compound & space group & case & lab value & functional & remark & result \\
\hline
RhAu2Bi4 & C2/m & neutral Rh vacancy, 28-atom cell, from the pure elements & - & BLYP & doubtful: it includes the strain energy of another functional's geometry & E_form 0.24 eV \\
NbPtPd4 & Cmmm, No. 65 & neutral missing niobium atom (VNb), 36-atom cell, from the pure elements & - & r2SCAN+D3(BJ)-ATM & doubtful: it includes the strain energy of another functional's geometry & E_form 2.84 eV \\
Hf2PdGe2(100) & P4/mbm, No. 127 & 9.8 Å film & - & hybrid DFT (HSE06) & doubtful: it includes the strain energy of another functional's geometry & surface formation energy 1.92 J/m^2 \\
NbCoAl(010) & Pnma, No. 62 & 3.9 Å film & - & HSEsol & - & calculated VBM–CBM gap 0.00 eV \\
CdHgZnTe3 & P3m1, No. 156 & neutral missing tellurium atom (VTe) (site 1 of 6), 36-atom cell, from the pure elements & - & PET-MAD-S 1.6 (machine-learned potential) & - & E_form 2.13 eV \\
Ti2WGe2 & P4/mbm, No. 127 & neutral missing titanium atom (VTi), 30-atom cell & - & DFT (r2SCAN) & - & average outward displacement of the defect's nearest neighbors -0.169 Å; maximum host-atom displacement 0.291 Å \\
Na2AlBS4 & C2 & - & - & DSH & - & strong-absorption onset (α = 10 μm⁻¹) 6.048 eV; spectral reflectance at 589 nm 13.00 %; 589 nm refractive index 2.128; optical constant k at λ = 589 nm 0.000; 193 nm refractive index 3.484; optical constant k at λ = 193 nm 0.570 \\
Nb4VRu & P4/mmm, No. 123 & palladium substituting for ruthenium (Pd_{Ru}), 1 in 4 & - & DFT (r2SCAN) & - & a-axis length 3.215 Å; unit cell dimension c 9.621 Å; average of the 8 shortest interatomic distances from the doping site 2.794 Å; change in average atomic volume 0.589 % \\
Mg4Pd3 & R-3 & Cu substituting for Pd, 1 in 12 & - & DFT-PBEsol & doubtful & electronic density of states near the Fermi level (within about 0.4 eV) 0.375 states/eV per atom \\
SiP2O7 & P21/c & In substituting for Si, 1 in 4 & - & BLYP & - & calculated widest band gap in the vicinity of the Fermi level 4.911 eV; calculated energy separation between the highest filled and lowest empty states 0.000 eV \\
Mn7FeAl8 & I4/mmm, No. 139 & close pair & - & HSE12s & doubtful: it includes the strain energy of another functional's geometry & pair interaction energy (negative = attractive) 0.070 eV \\
Mg4ScTi3Rh4Pt4 & P-42m & - & - & PET-OMAD-S (machine-learned potential) & - & ΔE_f -0.81 eV/atom \\
Ba3VO6 & Cmc2_1, No. 36 & - & - & DFT (r2SCAN) & - & a-axis length 10.45 Å; b 13.12 Å; unit cell dimension c 5.766 Å \\
K2CdSnS4(100) & I-42m, No. 121 & 15.4 Å film & - & DFT-PBEsol & - & CBM depth below vacuum 3.79 eV \\
SnGeTe2 & Cm & In substituting for Sn (site 3 of 4), 1 in 12 & - & DFT (r2SCAN) & - & a-axis length 7.886 Å; b 4.315 Å; unit cell dimension c 28.54 Å; average of the 6 shortest interatomic distances from the doping site 3.179 Å; change in average atomic volume -0.685 % \\
ordered Cd0.8Zn0.2Se & R3m, No. 160 & - & - & r2SCAN+D3(BJ) & - & electron band mass 0.10 mₑ \\
Ba4TiRu3O12 & R-3m, No. 166 & lanthanum substituting for barium (LaBa) (site 2 of 2), 1 in 8 & - & DFT (r2SCAN) & - & a-axis length 5.712 Å; unit cell dimension c 28.30 Å; average of the 12 shortest interatomic distances from the doping site 2.808 Å; change in average atomic volume -1.057 % \\
In2Al2N3Sb & Pm, No. 6 & neutral antisite indium on the aluminum sublattice (InAl) (site 4 of 4), 32-atom cell, from the pure elements & - & hybrid DFT (HSE06) & doubtful: it includes the strain energy of another functional's geometry & E_form 2.43 eV \\
Ba3NbCr2O9 & P-3m1, No. 164 & neutral antisite niobium on the chromium sublattice (NbCr), 30-atom cell & - & DFT (r2SCAN) & - & electronic density of states near the Fermi level (within about 0.4 eV) 0.005 states/eV per atom; net spin magnetisation per cell 3 μ_B; largest local spin magnetic moment μ_spin 2.460 μ_B \\
Ni4AuAl3 & P4/mmm, No. 123 & lead substituting for aluminum (PbAl) (site 1 of 3), 1 in 12 & - & DFT (r2SCAN) & - & electronic density of states near the Fermi level (within about 0.4 eV) 0.478 states/eV per atom \\
6H-BaRuO3 & P63/mmc & Ti substituting for Ru (site 2 of 2), 1 in 6 & - & DFT (r2SCAN) & doubtful: the cells may be in different spin or electronic states, so their differences needn't come from the stated change & change in average atomic volume 1.360 % \\
Al3In2GaSe6 & Cm, No. 8 & - & - & r2SCAN+D3(BJ) & - & V/N 26.2 Å³ per atom \\
Sr2TiO3F2 & P4/nmm, No. 129 & vanadium substituting for titanium, 12.5% V & undoped Sr2TiO3F2 (P4/nmm): band gap = 3.36 eV (powder, 295 K, diffuse reflectance) & M05-2X & - & calculated widest band gap in the vicinity of the Fermi level 7.479 eV; calculated energy separation between the highest filled and lowest empty states 7.479 eV; net spin magnetisation per cell 1 μ_B; largest local spin magnetic moment μ_spin 0.970 μ_B \\
Cu2CdGeS3Te & Cm, No. 8 & phosphorus substituting for sulfur (PS) (site 1 of 2), 1 in 12 & - & PET-OMat-S (machine-learned potential) & - & substitution energy 0.87 eV \\
ZrPd2O6 & P-31m & Ir substituting for Pd, 1 in 6 & - & DFT (r2SCAN) & doubtful & substitution energy -0.74 eV \\
ZrMoSi & Pnma, No. 62 & tungsten substituting for molybdenum (WMo), 25% W & - & DFT (r2SCAN) & - & a-axis length 6.978 Å; b 3.530 Å; unit cell dimension c 8.217 Å; average of the 6 shortest interatomic distances from the doping site 2.637 Å; change in average atomic volume -0.042 % \\
Mo2Ga2C & P6_3/mmc, No. 194 & oxygen substituting for carbon (OC), 12.5% O & - & GAM & - & electronic density of states near the Fermi level (within about 0.4 eV) 0.416 states/eV per atom \\
SnSi6C(010) & Cm, No. 8 & 9.1 Å film & - & PET-OMat-S (machine-learned potential) & - & surface formation energy 0.94 J/m^2 \\
MoN (molybdenum mononitride) & Cmcm, No. 63 & - & MoN (phase not stated): band gap = 0 eV (a metal, no gap) & DFT-PBEsol & - & calculated VBM–CBM gap 0.00 eV \\
La6RuNi4Al3Sn & P-6m2, No. 187 & neutral antisite ruthenium on the aluminum sublattice (RuAl), 30-atom cell, from the pure elements & - & hybrid DFT (HSE06) & doubtful: it includes the strain energy of another functional's geometry & E_form 1.16 eV \\
indium vanadate-V & - & zirconium substituting for indium (Zr_{In}), 1 in 4 & - & DFT (r2SCAN) & - & a-axis length 4.759 Å; b 5.544 Å; unit cell dimension c 4.962 Å; average of the 6 shortest interatomic distances from the doping site 2.150 Å; change in average atomic volume -0.844 % \\
Ti4Ag2Al9Fe & Cmmm, No. 65 & middle pair & - & rMS-RPBEl & - & electronic density of states near the Fermi level (within about 0.4 eV) 0.468 states/eV per atom; degree of spin polarisation around E_F -4.29 %; net spin magnetisation per cell 3.957 μ_B; largest local spin magnetic moment μ_spin 2.394 μ_B \\